We ran r²SCAN on sodium tin oxide (Na4SnO4) (space group P-42_1c, #114) and found that its volume per atom is 14 Å³ per atom. In the lab, Na4SnO4 (P-1) shows a volume of 15.05 Å³/atom (293 K, diffraction). When vanadium aluminum carbide (V5Al2C3) (space group R-3m, #166) is calculated with r²SCAN, the modulus of rigidity is 152 GPa and the elastic modulus (E) is 365 GPa. When potassium bismuth telluride (KBiTe2) (space group R-3m, #166) is calculated with HSE, the calculated band gap is 1.6 eV. We ran r2SCAN+D3 on β-INZr and found that its magnetic moment per atom is 0.0 μ_B/atom. When cesium barium tin fluoride (Cs2BaSnF6) (space group R3, #146) is calculated with r²SCAN, the E_f is -3.1 eV per atom. When potassium cobalt sulfide (K3CoS3) (space group C2/m, #12) is calculated with r²SCAN, the crystal density is 2.31 g/cm^3, the ΔE vs. competing phases is 9 meV/atom and the cohesive energy (E_coh) is 3.37 eV per atom. When Li5Ge2 (space group R-3m) is calculated with GGA-PBE, the crystal density is 2.85 g/cm^3, the ΔE vs. competing phases is 0 meV/atom, the cohesive energy (E_coh) is 2.58 eV per atom and the total density of states (TDOS) at E_F is 0.15 per eV per atom. We ran an independent-particle absorption spectrum (r2SCAN+rVV10, shifted to HSE06's gap) on TlCaI3 (space group Cmcm) (gap: HSE06, wavelength: 589, thickness: 500) and found that its calculated blueshift of the optical absorption onset from the electronic band gap is 0.29 eV, its variation of the optical absorption onset with polarisation is 0.19 eV, its abs. coeff. (589 nm) is 0.00 per μm, its maximum theoretical power conversion efficiency (PCE) of a solar absorber layer 500 nm thick is 0.0 %, its RI at 589 nm is 2.23 and its 589 nm birefringence is 0.025.